Calculated properties

Mo2S3Se (P3m1) by r2SCAN (remark: doubtful: it includes the strain energy of another functional's geometry) -> energy of formation -0.92 eV/atom
NiV2O6, sheet, +1% biaxial strain in its plane by PBEsol+U -> ionization energy 6.73 eV
Al8Co3Ir5 (Amm2), under biaxial strain of +2% in the (100) plane by LDA -> lattice constant a 2.880 Å, lattice constant b 5.958 Å, lattice constant c 23.70 Å, density 11.06 g/cm³, mean distance to the nearest neighbour 2.517 Å, shortest distance from Co to its first shell of neighbours 2.459 Å
AlB2-type YB2 by MACE-MPA-0 (machine-learned potential) -> volume 11.9 Å³/atom; vs measured: volume = 11.98 Å³/atom (diffraction)
ordered CaW0.5Mo0.5O4 (C2), uniaxial strain ε = -3.6% along [010] by PBE0@PBE -> theoretical band gap 5.80 eV
CsCl-type AgMg by r2SCAN -> density of states within about 0.2 eV of the Fermi level 0.269 states/eV per atom, mean Fermi velocity 13.27 10⁵ m/s, melting point 1065 K; vs measured: melting point = 820 °C
ErSi2 (P6/mmm), +2% uniaxial strain along [0001] by r²SCAN+D4 -> spin polarisation near the Fermi level -61.09 %, largest spin moment on one atom 2.518 μB
CuBa2O2Cl (R-3m), under biaxial strain of -2% in the (0001) plane by LAK -> theoretical band gap 2.82 eV
Al6NP5 (C222) by SevenNet-0 (machine-learned potential) -> shear modulus (Hill average) 35.95 GPa, Young's modulus (Hill average) 96.26 GPa, Poisson's ratio (Hill average) 0.339, Vickers hardness (empirical estimate) 5.428 GPa, longitudinal speed of sound in a polycrystal 7.749 km/s, transverse speed of sound in a polycrystal 3.826 km/s
ordered W0.5Mo0.5Si2 (P2), under biaxial strain of +0.5% in the (100) plane by PBEsol -> lattice constant a 4.569 Å, lattice constant b 6.623 Å, lattice constant c 7.978 Å, density 8.091 g/cm³, mean distance to the nearest neighbour 2.565 Å, shortest distance from W to its first shell of neighbours 2.579 Å
Ru3Ge (Pm-3m) by PET-OMat-S (machine-learned potential) -> volume 14.2 Å³/atom
TaAs (I41md) by PBEsol (remark: without LO-TO splitting) -> top optical phonon 258 cm-1; vs measured: highest zone-centre phonon = 260.9 cm⁻¹ (non-centrosymmetric body-centred tetragonal, single crystal, 300 K, polarized Raman scattering)
TaW3 (P2/m) by EAM (force field) -> lowest optical phonon at the zone centre (negative if imaginary) 105.4 cm⁻¹
SrCu2O2 (I41/amd), -1% biaxial strain in the (110) plane by PET-OMat-S (machine-learned potential) -> energy relative to the unstrained cell 1.273 meV/atom, mean in-plane stress, positive in tension -1.395 GPa
ZrHf2Lu (Pmm2) by SCAN -> volume 23.2 Å³/atom
PbCdCu2O4 (P4mm) by rev-vdW-DF2 -> volume 14.6 Å³/atom
Mg2Cd2S3Se (Cmmm), +2% biaxial strain in the (010) plane by PET-OMAD-S (machine-learned potential) -> lowest optical phonon at the zone centre (negative if imaginary) 43.57 cm⁻¹
HgZn5S6 (P3m1) by HSE06@PBE -> theoretical band gap 2.04 eV
Hg2NF (R3m) by PBE+D3(BJ) -> volume 19.8 Å³/atom
SnOS (P-4m2), at the lattice parameters of ZrOS by GW (G0W0 from PBEsol) -> theoretical smallest direct gap 1.231 eV
Sc3In2N5 (R-3m), -0.8% biaxial strain in the (0001) plane by PBEsol -> strain normal to the (0001) plane 0.416 %
Ni3SeO6 (R3) by LDA (remark: not the ground state; doubtful: it includes the strain energy of another functional's geometry) -> energy of formation -0.81 eV/atom
ZnPbSSe (P4/mmm) by SCAN -> density of states within about 0.2 eV of the Fermi level 0.183 states/eV per atom, mean Fermi velocity 7.491 10⁵ m/s
ScInN2 (P4/mmm), +1.12% shear strain between [100] and [001] by PBEsol -> mean distance to the nearest neighbour 2.277 Å, shortest distance from N to its first shell of neighbours 2.277 Å, longest distance from N to its first shell of neighbours 2.303 Å
ordered PbS0.6Te0.4 (R-3m), under biaxial strain of +0.8% in the (0001) plane by PBE -> volume 30.4 Å³/atom
AuCu3-type MgPd3 by PET-OMAD-S (machine-learned potential) -> shear modulus (Hill average) 43.56 GPa, Young's modulus (Hill average) 119.0 GPa, elastic constant C11 170.5 GPa, elastic constant C12 136.0 GPa, elastic constant C44 79.48 GPa, Poisson's ratio (Hill average) 0.366
ordered Sc0.5Al0.5N (P3m1), under 5 GPa by PBE -> volume 12.2 Å³/atom
ScGaO3 (I4/mcm) by PBE -> volume 12.3 Å³/atom
LiAg2Ga (Fm-3m), on the lattice of LiAg2Al by rSCAN -> density of states within about 0.2 eV of the Fermi level 0.259 states/eV per atom, mean Fermi velocity 12.73 10⁵ m/s
WMoS2Se2 (P3m1), +1% biaxial strain in the (0001) plane, other dimensions held by PET-OMat-S+D3(BJ) (machine-learned potential) -> energy relative to the unstrained cell 2.864 meV/atom, mean in-plane stress, positive in tension 2.425 GPa
HfSiO4 (Imm2), on the lattice of GeSiO4 by r2SCAN -> mean distance to the nearest neighbour 1.671 Å, mean distance from the Hf site to its 4 nearest neighbours 1.916 Å
orthorhombic ZnGeN2 (Pna21) by PBE0@PBE -> theoretical band gap 3.68 eV; vs measured: band gap = 3.2 eV (powder, diffuse reflectance at room temperature)